DFT results

We ran r2SCAN on KTl3Be2F8 (P-3m1, no. 164) and found that its ⟨V_Bader⟩(K) is 17.9 Å^3, its ⟨V_Bader⟩(Tl) is 29.0 Å^3, its ⟨V_Bader⟩(Be) is 1.3 Å^3 and its ⟨V_Bader⟩(F) is 15.4 Å^3.
We ran r2SCAN on Sr2LaIrO6 (C2/m) and found that its b-axis electron effective mass is 4.0 mₑ, its electron effective mass in a direction tilted 3 degrees from the a axis is 6.7 mₑ and its electron effective mass in a direction tilted 3 degrees from the perpendicular to the ab plane is 7.1 mₑ.
We ran HSE06 on Na2LaYTe4 (P2/m, no. 10) and found that its calculated minimum direct band gap is 1.92 eV, its calculated band gap with SOC is 1.62 eV and its calculated lowest direct bandgap including spin-orbit interaction is 1.63 eV.
We ran r2SCAN on LaY2Cu3 (P4/mmm, no. 123) and found that its lightness in the CIE L*a*b* color space is 71, its CIE 1976 a* coordinate is 8, its b* is -2 and its C* is 9.
We ran r2SCAN on Sc2ZrN3 (P-3m1, no. 164) and found that its ε_1 at 633 nm is -0.83 and its optical dielectric constant (imaginary part, 633 nm) is 0.89.
When SrPt2Al4 (Pnma, no. 62) is calculated with r2SCAN, the density of states at the Fermi level is 0.34 per eV per atom.
We ran r2SCAN on ZrN (zirconium nitride) (P63/mmc, no. 194) and found that its mean atomic volume is 12.1 A^3/atom. Experiment gives ZrN (Fm-3m) a volume of 11.99 Å³/atom (diffraction).
We ran r2SCAN on VPN3 (Amm2, no. 38) and found that its magnetic moment at the V site is 0.76 Bohr magnetons.
When Zr2PtZn (P4/mmm, no. 123) is calculated with r2SCAN, the small-sphere absorption in water over the 400–700 nm range is 19 μm²/μm³ and the small-sphere absorption in water over the 700–1350 nm range is 5.2 μm²/μm³.
We ran r2SCAN+U+rVV10 on Tl2MnAuBr6 (P1, no. 1) and found that its Mn spin moment magnitude (with SOC) is 4.07 Bohr magnetons and its net spin magnetisation including spin-orbit coupling is 4.02 μB per formula unit.
We ran HSE06 on Na2MnZr2Te6 (C2/m) and found that its calculated bandgap energy is 0.81 eV.
When Mn4CrSe8 (R-3m, no. 166) is calculated with r2SCAN, the nearest-neighbour bond length d(Mn–Se) is 2.52 Å and the nearest-neighbour bond length d(Cr–Se) is 2.56 Å.